Computed values

MnZn₃ (Pm3̄m), lattice fixed to that of Ni₃Mn by r2SCAN → density of states within about 0.2 eV of the Fermi level 0.425 states/eV per atom, mean Fermi velocity 5.925 10⁵ m/s, spin polarisation near the Fermi level -18.51 %, largest spin moment on one atom 2.817 μB; vs experiment: unstrained MnZn3 (α): ordered moment 2.5 μB (for Mn, neutron diffraction)
ordered InP₀.₇₅As₀.₂₅ (P3m1) by PBEsol → elastic constant C33 123.9 GPa, elastic constant C44 24.91 GPa
hawleyite (CdS), at p = 8 GPa by GW (G0W0@PBE) → calculated band gap 2.41 eV; vs experiment: CdS (sphalerite, F-43m) at ambient pressure: band gap 2.42 eV (298 K)
Cu₃SbTe₄ (R3m), at p = 1.5 GPa by PBE+D3(BJ) → volume 27.4 Å³/atom
WMoS4, sheet, -0.5% biaxial strain in its plane by LDA → energy relative to the unstrained cell 0.923 meV/atom, mean in-plane stress, positive in tension -0.947 N/m
B₂CoNi (P4/mmm) by LDA → net magnetic moment 0.12 μB/atom
Ti3VWC5 (R3m) by PET-OMat-S (machine-learned potential) → volume 10.0 Å³/atom
NbSe₂, atomically thin sheet by PBE (remark: without LO-TO splitting) → highest zone-center phonon frequency 285 cm-1
B₂Co₃Zr (P6/mmm), -1% axial strain in the [112̄0] direction by PBEsol → lowest optical phonon at the zone centre (negative if imaginary) 143.6 cm⁻¹
V₂W₃Zr (Cmmm) by PBEsol → volume 15.6 Å³/atom
WC-type NNb by PBEsol → elastic constant C33 816.2 GPa, elastic constant C44 232.9 GPa, Poisson's ratio (Hill average) 0.226, longitudinal speed of sound in a polycrystal 8.821 km/s, transverse speed of sound in a polycrystal 5.248 km/s, elastic Debye temperature 785.1 K; vs experiment: NNb (hexagonal epsilon-NNb, P63/mmc): Poisson's ratio 0.272 (ceramic, 300 K, ultrasonic interferometry), longitudinal speed of sound 8.77 km/s (ceramic, 300 K, ultrasonic interferometry), transverse speed of sound 4.91 km/s (ceramic, 300 K, ultrasonic interferometry), Debye temperature 738 K (ceramic, 300 K, from elastic constants, ultrasonic interferometry)
C₂NbSi (P6₃mc) by PBE → formation energy 0.09 eV/atom